With HSE06, we obtain for chalcopyrite cadmium tin arsenide a computed direct gap E_g,dir of 0.227 eV. In experiments on it, the band gap is 0.26 eV (chalcopyrite, 0 K).
With evGW0@PBEsol, we obtain for monoclinic Ga₂S₂Te [Cc, #9] (under uniaxial strain of -3% in the [100] direction) a computed direct gap E_g,dir of 2.900 eV.
Calculations on rhombohedral La₂SeF₂Cl₂ [R3̄m, #166] with HSE06+D3(BJ) yield a computed direct gap E_g,dir of 3.667 eV, a hole eff. mass (directional harmonic avg.) of 0.903 m0, a Hill shear modulus of 26.50 GPa, a VRH-averaged elastic modulus E of 67.29 GPa, an elastic stiffness coefficient c11 of 141.6 GPa and an elastic stiffness coefficient c12 of 65.25 GPa.
Calculations on Cd4MgZnSe5Te [Cm] (-2% biaxial strain in the (001) plane) with r2SCAN0+SOC yield a computed direct gap E_g,dir of 2.427 eV, a strain energy E_s of 5.017 meV per atom and an average in-plane stress (tensile positive) of -1.451 GPa.
With HISS, we obtain for trigonal Hf₂SnS₂Se₄ [P3m1, #156] (under biaxial strain of -1.5% in the (0001) plane) a computed direct gap E_g,dir of 2.285 eV.
Calculations on Ag2Al2STeSe2 [C2] (+1% biaxial strain in the (001) plane, other dimensions held) with PBEsol yield a computed direct gap E_g,dir of 1.082 eV.
With r2SCANh, we obtain for orthorhombic RbBe₃ZnPAs₂ [Pmm2, #25] a computed direct gap E_g,dir of 1.222 eV.
With r2SCAN+SOC, we obtain for tetragonal In₂B₂AsSb₃ [P4̄m2, #115] (remark: doubtful: the gap is so narrow that the bands may be crossed or inverted) a computed direct gap E_g,dir of 0.066 eV.
With PBEsol0, we obtain for orthorhombic tridymite (silicon dioxide) [C222₁, #20] (under uniaxial strain of -2% in the [001] direction) a computed direct gap E_g,dir of 8.209 eV. As measured, unstrained SiO2 (P42/mnm) has an optical gap of 8.75 eV (single crystal, 290 K, optical absorption threshold).
With HSE12, we obtain for rhombohedral SnSiGe₂ [R3m, #160] (remark: doubtful) a computed direct gap E_g,dir of 0.458 eV.
With HSE06, we obtain for rhombohedral Mg₂Cd₃S₄Se [R3m, #160] (under biaxial strain of +0.75% in the (101̄0) plane) a computed direct gap E_g,dir of 2.038 eV, a strain energy E_s of 0.730 meV per atom and an average in-plane stress (tensile positive) of 0.624 GPa.
Calculations on CaZn4Te5 [I-4m2] with HISS yield a computed direct gap E_g,dir of 2.464 eV.
With HSE06, we obtain for tetragonal Ca₄SSe₃ [P4/mmm, #123] a computed direct gap E_g,dir of 3.101 eV.
Calculations on rhombohedral InGaAl₂O₆ [R3̄, #148] (under uniaxial strain of -1% in the [0001] direction) with LDA yield a computed direct gap E_g,dir of 3.362 eV.
With HSE06, we obtain for YScF6 [Fm-3m] (on the lattice of YGaF6) a computed direct gap E_g,dir of 9.799 eV.
With RS-DDH, we obtain for CdZn4S5 [R3m] (+1.8% shear strain between [0001] and [11-20]) a computed direct gap E_g,dir of 2.934 eV. In the lab, CdZn4S5 (alloy, F-43m) shows a band gap of 3.25 eV (film, 190 nm, optical absorption).